{"formula": "monoclinic BaCuAgO2 (barium copper silver oxide)", "sg": "C2/c", "xc": "SevenNet-0 (machine-learned potential)", "volume [Å³ per atom]": 18.4}
{"formula": "trigonal intermetallic La2PdAl6", "sg": "P-3m1", "xc": "DFT-r2SCAN", "volume [Å³ per atom]": 20.7}
{"formula": "Fe2Ni5", "sg": "C2/c", "xc": "DFT-r2SCAN", "volume [Å³ per atom]": 10.9}
{"formula": "monoclinic KRhSSe", "sg": "C2/m", "xc": "DFT-r2SCAN", "volume [Å³ per atom]": 21.6}
{"formula": "hexagonal Y2Fe3Si (yttrium iron silicide)", "sg": "P63/mmc", "xc": "DFT-PBEsol", "volume [Å³ per atom]": 15.3}
{"formula": "Se", "sg": "Pm-3m", "experimental value": "Se (P21/c): volume 29.25 Å³/atom (150 K, diffraction)", "xc": "DFT-r2SCAN", "volume [Å³ per atom]": 22.3}
{"formula": "tetragonal intermetallic TaPt4", "sg": "I4/m", "xc": "DFT-HSE06", "volume [Å³ per atom]": 15.5}
{"formula": "tetragonal intermetallic Sc4Zr", "sg": "I4/m", "xc": "PET-OMAD-S (machine-learned potential)", "volume [Å³ per atom]": 23.0}
{"formula": "monoclinic BaSr3Pd4Te4 (barium strontium palladium telluride)", "sg": "C2", "xc": "DFT-PBEsol", "volume [Å³ per atom]": 26.9}
{"formula": "SiGeC2", "sg": "Cm", "xc": "PET-MAD-S 1.6+D3(BJ) (machine-learned potential)", "volume [Å³ per atom]": 11.0}
{"formula": "tetragonal Ta2CrWN2 (tantalum chromium tungsten nitride)", "sg": "P4mm", "xc": "DFT-PBEsol", "volume [Å³ per atom]": 11.5}
{"formula": "orthorhombic GaAlAs2 (gallium aluminum arsenide)", "sg": "Imm2", "xc": "PET-OMAD-S (machine-learned potential)", "volume [Å³ per atom]": 18.5}
{"formula": "monoclinic BaTiS4 (barium titanium sulfide)", "sg": "C2/c", "xc": "DFT-PBEsol", "volume [Å³ per atom]": 26.7}
{"formula": "tetragonal Cs2F5MoO", "sg": "I4mm", "xc": "DFT-HSE06", "volume [Å³ per atom]": 22.1}
{"formula": "triclinic AlGa2In4O12Sc", "sg": "P1", "xc": "DFT-r2SCAN", "volume [Å³ per atom]": 12.1}
{"formula": "orthorhombic AgAl3AsPTe2", "sg": "I212121", "xc": "DFT-PBEsol", "volume [Å³ per atom]": 25.5}